With r2SCAN, we obtain for La2Mn2O3Se2 (I4/mmm, no. 139) a theoretical E_g of 1.3 eV. When La2Mn2O3Se2 (I4/mmm) is measured, the optical gap is 1.38 eV (powder, absorption onset). Calculations on AlBAs2 (P-4m2, no. 115) ((100) in-plane biaxial strain of -3%) with PBEsol yield a theoretical E_g of 0.0 eV. With HSE06, we obtain for LuRu (Pm-3m, no. 221) a theoretical E_g of 0.0 eV. Calculations on VIr3 (P63/mmc, no. 194) with HSEsol yield a theoretical E_g of 0.0 eV. Calculations on Ta5Fe (Cmmm, no. 65) with WC yield a theoretical E_g of 0.0 eV. With PBEsol, we obtain for Sc2InAl3N6 (P-3m1, no. 164) (under biaxial strain of +1.6% in the (0001) plane, other dimensions fixed) a theoretical E_g of 1.1 eV. Calculations on ZrMoS4 (Pm, no. 6) ((001) in-plane biaxial strain of +1.5%) with LDA yield a theoretical E_g of 0.0 eV. Calculations on AgCuMgSnTe4 (I-4) (-1% uniaxial strain along [001]) with B3PW91 yield a theoretical E_g of 1.1 eV. Calculations on K2NaH2F (Cm, no. 8) ((001) in-plane biaxial strain of -2.4%) with GW (G0W0@r²SCAN) yield a theoretical E_g of 6.3 eV. Calculations on chalcopyrite AgAlTe2 with BLYP yield a theoretical E_g of 1.2 eV. When it is measured, the band gap is 2.2 eV (chalcopyrite). With HSE06, we obtain for W2RuPt (P4/mmm, no. 123) a theoretical E_g of 0.0 eV. With vdW-DF3-opt2, we obtain for stannite Cu2CdGeTe4 a theoretical E_g of 0.0 eV. With LDA, we obtain for MnGa (Cmcm) (+2.4% shear strain between [100] and [010]) a theoretical E_g of 0.0 eV. Calculations on HfSiC2 (P63mc, no. 186) (under 5 GPa pressure) with PBEsol yield a theoretical E_g of 0.9 eV. Calculations on SnSi5C6 (P31m) with evGW0@r²SCAN yield a theoretical E_g of 3.2 eV. Calculations on MgSO4 (I-4) (+1% uniaxial strain along [001], other dimensions held) with HSE06 yield a theoretical E_g of 7.4 eV. With optB88-vdW, we obtain for NbGeSe (P4/nmm, no. 129) a theoretical E_g of 0.0 eV. With LDA, we obtain for orthorhombic tridymite (SiO2) (C2221) (+1% biaxial strain in the (001) plane) a theoretical E_g of 5.9 eV. Experiment gives unstrained SiO2 (phase not stated) a band gap of 9.0 eV (indirect). Calculations on chalcopyrite BeSiAs2 with HSE06 yield a theoretical E_g of 1.7 eV. Calculations on YPd5Sn (P4/mmm, no. 123) with HISS yield a theoretical E_g of 0.0 eV. Calculations on TaMoAs2 (Imm2, no. 44) (under biaxial strain of +2% in the (100) plane, other dimensions fixed) with HSE06 yield a theoretical E_g of 0.0 eV. With CAM-B3LYP, we obtain for CdHg2MgTe4 (I-4, no. 82) a theoretical E_g of 3.4 eV. With LDA, we obtain for TiPtSSe3 (Pm, no. 6) a theoretical E_g of 0.0 eV. Calculations on MgCdZn2O4 (Cmmm, no. 65) with LDA (VWN) yield a theoretical E_g of 0.9 eV. Calculations on CaZrP2O8 (C2/m, no. 12) (at the lattice parameters of SrZrP2O8) with HSE06 yield a theoretical E_g of 5.6 eV. With PBEsol, we obtain for CoPt4Cd (P4/mmm, no. 123) a theoretical E_g of 0.0 eV. Calculations on wolframite-type ZnMoO4 ((100) in-plane biaxial strain of -4.5%) with DD-RSH-CAM yield a theoretical E_g of 4.7 eV. In the lab, unstrained ZnMoO4 (wolframite, P2/c) shows a band gap of 3.22 eV. Calculations on Ni4PdPt3 (I4/mmm, no. 139) with HSEsol yield a theoretical E_g of 0.0 eV. Calculations on Ru2IrNi2Al5 (P4mm, no. 99) (+3% uniaxial deformation along [100], cell otherwise fixed) with rVV10 yield a theoretical E_g of 0.0 eV. With HISS, we obtain for zinc-blende HgTe a theoretical E_g of 0.2 eV. As measured, HgTe (F-43m) has a band gap of 0 eV (a semimetal, at an unstated temperature). With HISS+SOC, we obtain for In3GaAs3Sb (Pm, no. 6) (uniaxial strain ∥ [001]: +1.5%) a theoretical E_g of 0.2 eV. With evGW0@r²SCAN, we obtain for TiSiC2 (P-4m2, no. 115) (uniaxial strain ∥ [001]: -2%) a theoretical E_g of 1.0 eV.